Formation energy, by material and method

D019 YAl3: calculated: LDA -0.469 eV/atom; r2SCAN -0.468 eV/atom; PBEsol -0.456 eV/atom; PBE -0.444 eV/atom; HSE06+D3 -0.509 eV/atom; PBE0 -0.503 eV/atom; HSE06 -0.488 eV/atom; PBE+D3 -0.448 eV/atom | expt.: -185.6 kJ/mol, or -0.4809 eV/atom (formation enthalpy, Calvet calorimetry); -186 kJ/mol, or -0.481 eV per atom (formation enthalpy, give or take 0.019, at 298 K, by high-temperature Calvet calorimetry)
L12 LaSn3 (Pm-3m): calculated: r²SCAN+rVV10 -0.612 eV/atom; PBE -0.57 eV/atom; revPBE -0.498 eV/atom; PBEsol+D3 -0.67 eV/atom; LDA -0.653 eV/atom; r2SCAN -0.558 eV/atom; SevenNet-l3i5 (machine-learned potential) -0.58 eV/atom; PET-OMAD-S (machine-learned potential) -0.583 eV/atom | expt.: -60.6 kcal/mol, or -0.657 eV/atom (formation enthalpy, AuCu3 type); -243 kJ/mol, or -0.629 eV per atom (formation enthalpy, give or take 0.021, by direct calorimetry); -253 kJ/mol, or -0.655 eV/atom (formation enthalpy, AuCu3 type, 298 K, calorimetry)
monazite EuPO4: calculated: PBE -2.692 eV/atom; HSE06 -2.859 eV/atom; LDA -3.101 eV/atom; rev-vdW-DF2 -2.859 eV/atom; optB86b-vdW -2.878 eV/atom; B3LYP -2.923 eV/atom; PBE0 -2.874 eV/atom; r2SCAN -2.972 eV/atom | expt.: -1870 kJ/mol, or -3.231 eV/atom (formation enthalpy, powder, 298 K, oxide melt solution calorimetry)
SiP (Cmc21): calculated: HSE06 -0.191 eV/atom | expt.: -62 kJ/mol, or -0.321 eV/atom (formation enthalpy, 298 K, relative to white phosphorus)
kieserite-type ZnSeO4·H2O: calculated: r²SCAN+rVV10 -1.105 eV/atom; PBE -0.969 eV/atom; r2SCAN -1.066 eV/atom; MACE-MPA-0 (machine-learned potential) -1.145 eV/atom | expt.: -983.07 kJ/mol for ZnSeO4(H2O), or -1.1321 eV/atom (formation enthalpy, 298.15 K, solution calorimetry); -993 kJ/mol for ZnSeO4(H2O), or -1.14 eV/atom (formation enthalpy)
Li2MoO4 (R-3): calculated: PBE0 -2.203 eV/atom; HSE06 -2.194 eV/atom; vdW-DF3-opt2 -2.317 eV/atom; r²SCAN0 -2.284 eV/atom; PBE -2.206 eV/atom; PBEsol -2.195 eV/atom; HSE06+D3 -2.162 eV/atom; r2SCAN -2.323 eV/atom | expt.: -1520 kJ/mol, or -2.251 eV/atom (formation enthalpy, 298.15 K, National Bureau of Standards evaluation of thermochemical measurements); -1521 kJ/mol, or -2.252 eV/atom (formation enthalpy, hexagonal)
SiSe2 (Ibam): calculated: HSE06+D3 -0.478 eV/atom; PET-OMAD-S+D3(BJ) (machine-learned potential) -0.35 eV/atom; PBE+D3(BJ) -0.382 eV/atom; r2SCAN -0.517 eV/atom; PET-MAD-S 1.6+D3(BJ) (machine-learned potential) -0.498 eV/atom | expt.: -180 kJ/mol, or -0.61 eV/atom (formation enthalpy, 298 K, thermochemical tables)
Mg3Pt (P63cm): calculated: r2SCAN -0.62 eV/atom | expt.: -215.6 kJ/mol, or -0.5586 eV/atom (formation enthalpy, powder, 298 K, solution calorimetry)
Gd5Sb3 (P63/mcm): calculated: r²SCAN+rVV10 -1.117 eV/atom | expt.: -880 kJ/mol, or -1.14 eV/atom (formation enthalpy, powder, 300 K, calorimetry)
baddeleyite (ZrO2): calculated: HSE06 -3.599 eV/atom; PBE0 -3.617 eV/atom; MS2 -3.563 eV/atom; r²SCAN+D4 -3.797 eV/atom; LDA -3.896 eV/atom; PBEsol -3.552 eV/atom; r2SCAN -3.742 eV/atom; PBE -3.439 eV/atom | expt.: -258.1 kcal/mol, or -3.731 eV/atom (formation enthalpy, monoclinic); -1101 kJ/mol, or -3.802 eV per atom (formation enthalpy, at 298.15 K)
MnBi (P63/mmc): calculated: WC 0.279 eV/atom; PBE 0.213 eV/atom; MACE-MPA-0 (machine-learned potential) 0.149 eV/atom; SevenNet-0 (machine-learned potential) 0.2 eV/atom | expt.: -4.7 kcal/mol, or -0.102 eV/atom (formation enthalpy, 298 K); -19.61 kJ/mol, or -0.1016 eV/atom (formation enthalpy, powder)
GdI3 (R-3): calculated: r²SCAN+rVV10 -1.594 eV/atom | expt.: -594.1 kJ/mol, or -1.539 eV/atom (formation enthalpy, hexagonal, 298 K)